DFT results

Within r2SCAN meta-GGA, CaMgPd (space group Pnma) is found to have a volume of 22.4 Å³ per atom.

In experiments on Na3Sc2(PO4)3 (Cc), the volume is 13.03 Å³/atom (diffraction). NASICON-type Na3Sc2(PO4)3 (space group C2/c) was studied in r2SCAN meta-GGA, where its volume equals 12.7 Å³ per atom.

rocksalt InSe (space group Fm-3m) was studied in r2SCAN meta-GGA, where its volume equals 25.2 Å³ per atom.

Within HSE06+D3, YBi4O4Cl7 (space group P-1) is found to have a volume of 20.8 Å³ per atom.

RbOH (space group Pnma) was studied in r2SCAN meta-GGA, where its volume equals 15.7 Å³ per atom.

Within r2SCAN meta-GGA, Gd3Ni2B2N3 (space group I4/mmm) is found to have a volume of 12.4 Å³ per atom.

Within HSE06+D3, WSeBr (space group F-43m) is found to have a volume of 20.8 Å³ per atom.

Ag3RhCl6 (space group R3) was studied in r2SCAN meta-GGA, where its volume equals 23.4 Å³ per atom.